- strontium lanthanum manganese oxide (SrLa<sub>2</sub>MnO<sub>6</sub>) (P2<sub>1</sub>/c, #14): r2SCAN+U calculated least direct gap 1.29 eV
- aluminum tungsten oxide (AlWO<sub>3</sub>) (R-3, #148): HSE06 calculated least direct gap 0.97 eV
- magnesium manganese telluride (MgMn<sub>2</sub>Te<sub>3</sub>) (P4/nmm, #129): HSE06 calculated least direct gap 1.13 eV, calculated band gap with spin-orbit coupling 0.54 eV
- calcium cadmium oxide (CaCdO<sub>2</sub>) (P4/mmm, #123): HSE06 calculated least direct gap 2.79 eV, calculated band gap with spin-orbit coupling 1.79 eV; vs experimental value: Cd0.5Ca0.5O (alloy, Fm-3m): optical gap = 2.83 eV